Q: What does GW (G0W0 from PBE) give for SrZrO3 (space group P4mm)?
A: The calculated band gap E_g is 4.96 eV.

Q: What does r²SCAN give for Sc2Cd3SnO8 (space group #8)?
A: The shortest bond length from O to its first coordination sphere is 1.975 Å and the longest O bond length in the first coordination shell is 2.391 Å.

Q: What does GGA-PBEsol give for Li2LaIn (space group Fm-3m)?
A: The formation energy from the elements is -0.33 eV/atom.

Task: estimate the GGA-PBEsol result for Ti5W3C4 (space group #160) ((0001) plane strained biaxially by +0.5%).
Answer: perpendicular strain ε_⊥ along the (0001) normal -0.379 %

Q: What does MACE-MPA-0 (machine-learned potential) give for orthorhombic TiNiSi (space group #62) (ε_[010] = +3%, uniaxial)?
A: The V/N is 13.4 Å^3/atom.
Experimentally, unstrained TiNiSi (Pnma) has a volume of 13.19 Å³/atom (diffraction).

Q: What does PET-OMAD-S+D3(BJ) (machine-learned potential) give for AgAlSSe (space group #160)?
A: The bulk elastic modulus is 65 GPa.

Q: What does GGA-PBE give for PbSi5N8 (space group #166) ((0001) plane strained biaxially by +0.75%)?
A: The calculated minimum direct band gap is 1.087 eV.

Task: estimate the PET-OMAD-S+D3(BJ) (machine-learned potential) result for W2MoSi6 (space group #21) ((001) plane strained biaxially by -1%).
Answer: V/N 12.7 Å^3/atom

Q: What does GGA-PBEsol give for LiRhAl2 (space group #225) (biaxially strained by +2% in the (001) plane, cell otherwise fixed)?
A: The average nearest-neighbor distance ⟨d_NN⟩ is 2.625 Å, the shortest bond length from Rh to its first coordination sphere is 2.625 Å and the longest Rh bond length in the first coordination shell is 2.625 Å.

Task: estimate the r²SCAN result for CoAgAl (space group #107) (ε_[001] = -1.6%, uniaxial) (remark: doubtful).
Answer: electronic density of states near the Fermi level (within about 0.2 eV) 0.442 states/eV per atom

Task: estimate the GGA-PBEsol result for CZTSe (space group #121) ((001) plane strained biaxially by +1.6%).
Answer: calculated band gap E_g 0.00 eV
In experiments on unstrained Cu2ZnSnSe4 (I-4), the band gap is 1.0 eV.

Task: estimate the rev-vdW-DF2 result for hafnium(IV) iodide (space group #13).
Answer: V/N 41.2 Å^3/atom
In the lab, HfI4 (C2/c) shows a volume of 40.23 Å³/atom (diffraction).

Task: estimate the GGA-PBEsol result for CoNi2Si6 (space group Immm) (+1% uniaxial strain along [100]).
Answer: longest Si bond length in the first coordination shell 2.327 Å

Q: What does GGA-PBE give for TaCrC2 (space group #187) (under 10 GPa pressure)?
A: The V/N is 11.3 Å^3/atom.

Q: What does GGA-PBE give for Na2NiCoAs2 (space group P-4m2)?
A: The V/N is 18.1 Å^3/atom.

Q: What does PET-OMAD-S (machine-learned potential) give for platinum monosulfide (space group #131) (applied [110]–[001] shear of +5.4%)?
A: The wavenumber of the lowest-lying optical phonon at the Brillouin zone centre (negative if imaginary) is 104.8 1/cm.

Q: What does revTPSS give for Sn5C4Ge (space group #160) (remark: doubtful: it includes the strain energy of another functional's geometry)?
A: The formation energy from the elements is 0.69 eV/atom.

Q: What does vdW-DF give for BiIn2GaO6 (space group #146)?
A: The hole effective mass (harmonic mean over directions) is 2.542 m_0.

Q: What does LDA give for defect chalcopyrite cadmium gallium selenide?
A: The hole effective mass (harmonic mean over directions) is 0.246 m_0.

Task: estimate the r²SCAN result for hcp metallic lead (space group #194).
Answer: wavenumber of the lowest-lying optical phonon at the Brillouin zone centre (negative if imaginary) 19.75 1/cm

Q: What does GGA-PBE give for WMoRu6 (space group #187) ((0001) plane strained biaxially by +3%)?
A: The electronic density of states near the Fermi level (within about 0.2 eV) is 1.049 states/eV per atom.

Task: estimate the r²SCAN result for C4Si (space group #166).
Answer: c33 853.8 GPa, c44 263.8 GPa, ν_H 0.142, hardness (Vickers, empirical estimate) 42.83 GPa, polycrystalline P-wave velocity 14.28 km/s and S-wave velocity of the polycrystalline material 9.222 km/s

Task: estimate the GGA-PBEsol result for SnSi2O6 (space group #5) ((001) plane strained biaxially by -2.4%).
Answer: strain energy E_s 4.212 meV/atom and avg. in-plane stress (+ = tension) -1.513 GPa

Task: estimate the SevenNet-0+D3(BJ) (machine-learned potential) result for Al2PAs (space group R3m) (+2.25% biaxial strain in the (11-20) plane).
Answer: V/N 22.0 Å^3/atom